AlB2-type HfB$_{2}$ | optB88-vdW (remark: without LO-TO splitting) | highest zone-center phonon 784 cm⁻¹
ordered Hf$_{0.25}$Ti$_{0.75}$ (P4/mmm, tetragonal), +6.75% shear strain between [110] and [001] | r2SCAN (remark: without LO-TO splitting) | highest zone-center phonon 227 cm⁻¹
hexagonal diamond Si (P63/mmc), +0.5% uniaxial strain along [1-100] | SCC-DFTB (tight binding) (remark: without LO-TO splitting) | highest zone-center phonon 508 cm⁻¹; vs measured: unstrained Si (4-layer polytype, P63/mmc): highest zone-centre phonon 516 cm⁻¹ (powder, Raman at room temperature)
SnBaS$_{2}$ (P2$_{1}$/c, monoclinic), +2% uniaxial strain along [010] | PBEsol (remark: without LO-TO splitting) | highest zone-center phonon 274 cm⁻¹
Ag$_{9}$Ni (P-6m2, hexagonal) | EAM (force field) (remark: without LO-TO splitting) | highest zone-center phonon 215 cm⁻¹
rutile ZnF$_{2}$, +0.8% biaxial strain in the (001) plane | PBE (remark: without LO-TO splitting) | highest zone-center phonon 475 cm⁻¹; vs measured: unstrained ZnF2 (P42/mnm): highest zone-centre phonon 522 cm⁻¹ (polarized Raman scattering at room temperature)
Fe$_{2}$CrHf (P4/mmm, tetragonal), -1.2% uniaxial strain along [001] | PBEsol (remark: without LO-TO splitting) | highest zone-center phonon 282 cm⁻¹
ordered Si$_{0.5}$Ge$_{0.5}$ (P3m1, trigonal), +1.5% biaxial strain in the (0001) plane, other dimensions held | Tersoff (force field) (remark: without LO-TO splitting) | highest zone-center phonon 490 cm⁻¹; vs measured: Si0.5Ge0.5 (diamond-type random alloy, Fd-3m): highest zone-centre phonon 490 cm⁻¹ (film, 300 K, Raman scattering)